DFT results

Crystal	Space group	Case	Method	Remark	Result	measured
indium	-	film, in (001) orientation,, thickness ≈ 14 Å, Sn substituted for the outermost In	PBE	-	mean distance to the closest neighbouring atom 3.334 Å; vertical distance between the top and bottom atoms 11.45 Å; distance from a substituted site to the nearest host atom in the film 3.325 Å	-
In2CS	No. 160	Si on the In site (Si(In)) (4-fold site), sublattice concentration 1/26	PBE	-	unit cell dimension a 3.836 Å; c-axis lattice parameter 20.12 Å; ⟨dNN⟩ at the dopant site 1.802 Å; volume change per atom -0.885 %	-
TiGeSi	C2/c	(100) surface, 8.5 Å film	PBEsol	-	surface energy 1.80 J/m^2	-
Mo4Ta3Ti	No. 35	-	MACE-MPA-0 (machine-learned potential)	-	bulk modulus B0 227 GPa	-
chalcopyrite zinc germanium arsenide	No. 122	(110) surface plane, 5.9 Å thick film	LDA	-	mean distance to the closest neighbouring atom 2.391 Å; film thickness t from the outermost nuclear positions 4.577 Å; closest atom–atom distance 2.338 Å	-
SrAlGe	P-6m2	neutral Sr vacancy, 24-atom cell	SCAN	-	mean density of states in a window of roughly ±0.4 eV centred on EF 0.284 states/eV per atom	-
Al2InYSc2N6	No. 1	-	PBE	-	unit cell dimension a 5.203 Å; b lattice parameter 6.028 Å; c-axis lattice parameter 6.053 Å	-
orthorhombic strontium zirconate	No. 62	-	SevenNet-l3i5 (machine-learned potential)	-	volume per atom 14.3 Å^3/atom	volume 13.79 Å³/atom (diffraction)
FeSi-type RuGe	-	P on the Ge site (P(Ge)), sublattice concentration 1/16	PBEsol	-	unit cell dimension a 4.826 Å; ⟨d⟩ from the doped site to its 13 NNs 2.764 Å; volume change per atom -0.240 %	-
paradamite (HZn2AsO5)	-	Si on the As site (Si(As)), sublattice concentration 1/4	PBEsol	-	substitution energy E_sub -2.43 eV	-
NbAlPb2O6	No. 6	neutral H interstitial (H(i)), 30 atoms per supercell, pure elements as reference	r2SCAN	-	defect formation energy 1.33 eV	-
1T-HfS2	P-3m1	Sn substituting for Hf, 1 in 9	PBE+D3(BJ)	-	calculated maximum bandgap in the neighbourhood of the Fermi energy 0.329 eV; calculated energy of the lowest unoccupied state relative to the highest occupied state 0.329 eV	undoped HfS2 (P-3m1): band gap 2.02 eV (300 K, transmittance and thermoreflectance)
RbCsGeF6	No. 216	-	PBE	-	unit cell dimension a 8.987 Å	-
BN	F-43m	(110) surface, 7.7 Å film	PBEsol	-	E_vac − E_CBM 4.25 eV	BN (cubic, F-43m): electron affinity -0.3 eV
Li8SiGeO8	No. 38	-	LAK	-	ΔEf -2.39 eV atom⁻¹	-
Ir2RuTiO8	No. 35	neutral antisite Ti on the Ir sublattice (Ti(Ir)) (site 2 of 2), 24 atoms per supercell, pure elements as reference	PET-OMAD-S (machine-learned potential)	-	defect formation energy -6.31 eV	-
GaScO3	No. 12	(100) surface plane, 18.8 Å thick film	PBE	-	E_vac − E_CBM 2.94 eV	-
AlW2N	No. 194	-	PET-MAD-S 1.6 (machine-learned potential)	-	c44 145.4 GPa	-
ZrCuSiAs	P4/nmm	(100) surface, 5.5 Å film	PBEsol	-	mean density of states in a window of roughly ±0.2 eV centred on EF 0.677 states/eV per atom	-
silicon carbide	No. 187	neutral antisite Si on the C sublattice (Si(C)) (site 1 of 2), 36-atom simulation cell, Si-rich chemical potentials	SevenNet-l3i5 (machine-learned potential)	doubtful: it includes the strain energy of another functional's geometry	defect formation energy 1.47 eV	-
SnZnHf4	No. 12	(010) surface plane, 7.3 Å thick film	LDA	-	mean density of states in a window of roughly ±0.2 eV centred on EF 0.919 states/eV per atom	-
InAlSc2N4	No. 8	-	PBEsol	-	⟨ε∞⟩ 8.700	-
AlInPSb	No. 160	neutral Al vacancy (V(Al)), 28 atoms/cell	r2SCAN	-	average outward breathing displacement of the defect's nearest neighbours -0.311 Å; maximum host-atom displacement Δr_max 0.375 Å	-
dimanganese arsenide	No. 129	(100) surface plane, 7.1 Å thick film	PBEsol	-	net magnetic moment μ 1.72 Bohr magnetons per atom	-
Pt2Ni2Si3Ge	I4mm	-	PET-OMat-S (machine-learned potential)	-	arithmetic mean of the Voigt and Reuss shear moduli 51.44 GPa; Young's modulus (Voigt–Reuss–Hill average) 139.2 GPa; highest Γ-point phonon frequency of the simulation cell 410.8 cm-1; PtNiSi2–PtNiGe2 mixing energy (P4mm endmembers as reference) 7.030 meV atom⁻¹	-
α-quartz germanium dioxide	-	(0001) surface plane, 5.7 Å thick film	HSE06@PBE	-	E_vac − E_CBM 5.68 eV	-
rhombohedral Sb2Te3	R-3m	neutral Te vacancy (6-fold site), 35-atom cell	r2SCAN+D3(BJ)	-	average outward breathing displacement of the defect's nearest neighbours -0.103 Å; maximum host-atom displacement Δr_max 0.151 Å	-
YPtBi	R3m	under -1.5% of biaxial strain in the (111) plane	PBEsol	-	unit cell dimension a 4.631 Å; c-axis lattice parameter 11.68 Å	-
hcp platinum	-	substitutional Pd atom (Pd(Pt)), sublattice concentration 1/36	r2SCAN	-	unit cell dimension a 2.738 Å; c-axis lattice parameter 4.757 Å; ⟨d⟩ from the doped site to its 12 NNs 2.793 Å; volume change per atom -0.130 %	-
ZrHf2CaBa2O9	No. 38	-	PBEsol	-	volume per atom 14.2 Å^3/atom	-
WZrN2	No. 187	As on the N site (As(N)) (next to 3 W and 2 Zr), sublattice concentration 1/16	PBEsol	doubtful	substitution energy E_sub 3.60 eV	-
rock-salt AlAs	Fm-3m	-	PBE+D3(BJ)	-	bulk modulus B0 89 GPa	AlAs (zincblende, F-43m): bulk modulus 74 GPa